Computed values

According to BSE on r²SCAN, F$_{5}$H$_{4}$NO (Fmm2) has a linear dichroism of the N K edge of 26.323 Mb and a depth of the N K edge's first peak under the conduction band by the Bethe-Salpeter equation of 8.6 eV.
At the r²SCAN, averaged at 300 K level, magnesium orthotellurate (R-3) shows a mean hole mass of 6.53 mₑ.
According to DFT (r2SCAN), LiGaTeS (I212121) has a density of 4.01 g/cm³, an energy above competing phases of 36 meV/atom and a cohesive energy of 3.34 eV/atom.
According to DFT (r2SCAN), AgBiO$_{2}$ (R-3m) has an electronic permittivity by r2SCAN of 5.99.
At the hybrid DFT (HSE06) level, As$_{3}$PSi$_{2}$Zn$_{2}$ (Fmm2) shows a calculated band gap of 0.93 eV.
According to DFT (r2SCAN), CaPaP2 (R-3m) has a density of 5.82 g/cm³, an energy above competing phases of 32 meV/atom, a cohesive energy of 5.25 eV/atom and a states at Fermi level of 0.62 per eV per atom.
According to r²SCAN+rVV10, BiF3 (R-3) has a net magnetic moment of 0.00 μB per atom.
According to HSE06+D3, CdS (P63/mmc) has a calculated least direct gap of 2.38 eV, a density of 5.15 g/cm³ and an energy above competing phases of 78 meV/atom. Experiment gives CdS (P63mc) a density of 4824 kg/m³. Experiment gives CdS (wurtzite, P63mc) a band gap of 2.42 eV (at Γ).
According to r²SCAN, from the optical spectrum, Cu7Al (Fm-3m) has a plasma energy of the free electrons of 7.91 eV.
At the r²SCAN+rVV10 level, LiBF4 (P63) shows a net magnetic moment of 0.00 μB per atom.
At the r²SCAN+rVV10 level, GaHSiSr (P3m1) shows a calculated Kane energy of the transition across the least direct gap of 1.48 eV and a calculated height of the onset of absorption above the band gap of 0.79 eV.
According to r²SCAN+rVV10, BiBr$_{4}$Cs (P4/nbm) has a lowest optical vibration of -38 cm⁻¹ and a top vibration frequency of 152 cm⁻¹.
At the DFT (r2SCAN) level, NaTl$_{3}$ (P6/mmm) shows a formation energy of -0.04 eV per atom.
At the r²SCAN+rVV10 level, Cl$_{3}$CsHg (I4/mcm) shows a net magnetic moment of 0.00 μB per atom.
At the DFT (r2SCAN) level, NbRhSi (Pnma) shows a volume of 14.6 Å³ per atom. When it is measured, the volume is 14.48 Å³/atom (diffraction).
At the phonons alone in r²SCAN, at 300 K level, CPbY$_{3}$ (Pm-3m) shows a mean free path of electrons at 300 K in r2SCAN of 6.7 nm.